DFT results

| Formula | Space group | Case | expt. | Method | Result |
|---|---|---|---|---|---|
| Sc2Ge2Te5 | P3m1 | P3m1 order with 14% unlike pairs | - | rev-vdW-DF2 | mass per unit volume 5.715 g/cm^3; nearest-neighbor distance averaged over all atoms 2.850 Å; unit-cell edge length a 4.082 Å; lattice parameter c 35.16 Å |
| BAlP2 | P3m1 | - | - | PBEsol | mass per unit volume 2.625 g/cm^3; nearest-neighbor distance averaged over all atoms 2.080 Å; unit-cell edge length a 3.488 Å; lattice parameter c 5.989 Å; mean distance d_avg of the 4 nearest atoms from the B site 2.072 Å |
| TaReS4 | P-6m2 | - | - | PBE+D3(BJ) | mass per unit volume 7.664 g/cm^3; nearest-neighbor distance averaged over all atoms 2.425 Å; unit-cell edge length a 3.262 Å; lattice parameter c 11.65 Å; mean distance d_avg of the 6 nearest atoms from the Ta site 2.457 Å |
| Ti2GeO6 | C222 | - | - | PBE | mass per unit volume 2.536 g/cm^3; nearest-neighbor distance averaged over all atoms 1.784 Å; unit-cell edge length a 5.703 Å; cell parameter along the b axis 9.759 Å; lattice parameter c 6.221 Å |
| YScAlN3 | P3m1 | - | - | PBEsol | mass per unit volume 4.996 g/cm^3; nearest-neighbor distance averaged over all atoms 2.209 Å; unit-cell edge length a 3.181 Å; lattice parameter c 15.39 Å; mean distance d_avg of the 6 nearest atoms from the Al site 2.148 Å |
| CrNO4 | Cmcm | - | - | r2SCAN | mass per unit volume 2.642 g/cm^3; nearest-neighbor distance averaged over all atoms 1.530 Å; unit-cell edge length a 6.243 Å; cell parameter along the b axis 9.753 Å; lattice parameter c 5.367 Å; mean distance d_avg of the 4 nearest atoms from the N site 2.051 Å |
| GaInPSb | R3m | - | - | PBEsol | mass per unit volume 5.204 g/cm^3; nearest-neighbor distance averaged over all atoms 2.476 Å; unit-cell edge length a 4.240 Å; lattice parameter c 20.74 Å; mean distance d_avg of the 4 nearest atoms from the In site 2.639 Å |
| B4Al4N5P3 | Pm | - | - | PBE | mass per unit volume 3.226 g/cm^3; nearest-neighbor distance averaged over all atoms 1.783 Å; unit-cell edge length a 4.102 Å; cell parameter along the b axis 2.736 Å; lattice parameter c 14.40 Å; conventional unit cell angle β 90.86 ° |
| PtP2 | P-3m1 | - | PtP2 (Pa-3): density = 9.01 g/cm³ (298 K) | PBE+D3(BJ) | mass per unit volume 9.841 g/cm^3; nearest-neighbor distance averaged over all atoms 2.421 Å; unit-cell edge length a 3.322 Å; lattice parameter c 4.537 Å; mean distance d_avg of the 3 nearest atoms from the P site 2.400 Å |
| rock-salt NbC | Fm-3m | - | density = 7.82 g/cm³ (cubic, 298 K), a = 4.471 Å (before irradiation) | PBEsol | mass per unit volume 7.922 g/cm^3; nearest-neighbor distance averaged over all atoms 2.224 Å; unit-cell edge length a 4.447 Å; mean distance d_avg of the 6 nearest atoms from the Nb site 2.224 Å |
| BaMg2Bi2 | P-3m1 | - | density = 5.95 g/cm³ (Al2CaSi2 type, X-ray density), a = 4.86, c = 8.22 Å (diffraction) | r2SCAN | mass per unit volume 5.869 g/cm^3; nearest-neighbor distance averaged over all atoms 3.078 Å; unit-cell edge length a 4.875 Å; lattice parameter c 8.300 Å; mean distance d_avg of the 6 nearest atoms from the Ba site 3.576 Å |
| GaAl3N4 | Cm | Cm order with 46% unlike pairs | - | PBEsol | mass per unit volume 4.014 g/cm^3; nearest-neighbor distance averaged over all atoms 1.897 Å; unit-cell edge length a 10.09 Å; cell parameter along the b axis 6.258 Å; lattice parameter c 7.402 Å; conventional unit cell angle β 132.9 ° |
| hcp Ag | - | - | a = 2.93, c = 4.79 Å (diffraction); Ag (Fm-3m): density = 10.5 g/cm³ (pure) | PBEsol | mass per unit volume 10.71 g/cm^3; nearest-neighbor distance averaged over all atoms 2.867 Å; unit-cell edge length a 2.867 Å; lattice parameter c 4.698 Å; mean distance d_avg of the 12 nearest atoms from the Ag site 2.870 Å |
| MgHg2ZnO4 | Pmmm | - | - | PBE | mass per unit volume 8.881 g/cm^3; nearest-neighbor distance averaged over all atoms 2.324 Å; unit-cell edge length a 3.345 Å; cell parameter along the b axis 4.648 Å; lattice parameter c 6.672 Å; mean distance d_avg of the 6 nearest atoms from the Hg site 2.350 Å |
| zinc-blende NbN | - | - | NbN (hexagonal): density = 8.43 g/cm³ | PBE | mass per unit volume 6.580 g/cm^3; nearest-neighbor distance averaged over all atoms 2.062 Å; unit-cell edge length a 4.761 Å; closest interatomic contact involving niobium 2.062 Å |
| cubic ZnS | - | +3% biaxial strain in the (001) plane | unstrained ZnS (blende, F-43m): density = 4.04 g/cm³ (granular) | PBE | mass per unit volume 3.941 g/cm^3; nearest-neighbor distance averaged over all atoms 2.374 Å; distance from sulfur to the closest atom in its first coordination shell 2.374 Å; longest S–X distance (X = first-shell neighbor) 2.374 Å; lattice strain Δd/d0 of the (001) planes -3.559 % |
| LuGaO3 | Cm | - | LuGaO3 (phase not stated): density = 8.8 g/cm³ | PBEsol | mass per unit volume 5.968 g/cm^3; nearest-neighbor distance averaged over all atoms 1.881 Å; unit-cell edge length a 5.631 Å; cell parameter along the b axis 10.69 Å; lattice parameter c 5.478 Å; conventional unit cell angle β 98.77 ° |
| Zr4CoPt3Si4 | Pm | - | - | PBE | mass per unit volume 9.621 g/cm^3; nearest-neighbor distance averaged over all atoms 2.544 Å; unit-cell edge length a 6.606 Å; cell parameter along the b axis 3.893 Å; lattice parameter c 7.526 Å; conventional unit cell angle β 90.45 ° |
| HfS2O6 | Pa-3 | - | - | PBE | mass per unit volume 3.750 g/cm^3; nearest-neighbor distance averaged over all atoms 1.612 Å; unit-cell edge length a 8.433 Å; mean distance d_avg of the 6 nearest atoms from the Hf site 2.081 Å |
| Ba2LaTaO6 | P4/mmm | - | - | PBEsol | mass per unit volume 7.009 g/cm^3; nearest-neighbor distance averaged over all atoms 2.263 Å; unit-cell edge length a 4.330 Å; lattice parameter c 8.724 Å; mean distance d_avg of the 6 nearest atoms from the La site 2.261 Å |
| BiTe | P6_3/mmc | - | BiTe (tsumoite, P-3m1): density = 8.23 g/cm³ | PBE+D3(BJ) | mass per unit volume 6.909 g/cm^3; nearest-neighbor distance averaged over all atoms 3.110 Å; unit-cell edge length a 5.387 Å; lattice parameter c 6.439 Å; closest interatomic contact involving bismuth 3.110 Å |
| CdNiS2 | Fd-3m | - | - | LDA | mass per unit volume 6.350 g/cm^3; nearest-neighbor distance averaged over all atoms 2.418 Å; unit-cell edge length a 9.947 Å; mean distance d_avg of the 6 nearest atoms from the Cd site 2.655 Å |
| PbHg2I6 | R3m | - | - | PBE+D3(BJ) | mass per unit volume 6.713 g/cm^3; nearest-neighbor distance averaged over all atoms 3.106 Å; unit-cell edge length a 4.364 Å; lattice parameter c 61.64 Å; mean distance d_avg of the 6 nearest atoms from the Hg site 3.051 Å |
| Zn2SeO | P3m1 | - | - | r2SCAN | mass per unit volume 5.532 g/cm^3; nearest-neighbor distance averaged over all atoms 2.128 Å; unit-cell edge length a 3.636 Å; lattice parameter c 11.84 Å; mean distance d_avg of the 4 nearest atoms from the O site 2.101 Å |